{"compound": "rock-salt NaBr", "space_group": "Fm-3m", "method": "MACE-MPA-0 (machine-learned potential)", "volume [Å^3/atom]": 27.6, "measured": "volume 26.64 Å³/atom (diffraction)"}
{"compound": "CuCdS2", "space_group": "P-4m2", "method": "PET-OMat-S (machine-learned potential)", "remark": "without LO-TO splitting", "highest-frequency Γ mode without LO–TO splitting [cm^-1]": 281}
{"compound": "WPtP2F2", "space_group": "P3m1, No. 156", "system": "at a pressure of 1.5 GPa", "method": "rev-vdW-DF2", "theoretical band gap [eV]": 0.00}
{"compound": "Ni2AsBi", "space_group": "P-6m2, No. 187", "system": "under biaxial strain of -0.75% in the (0001) plane", "method": "PBEsol", "strain perpendicular to the (0001) plane [%]": 1.140}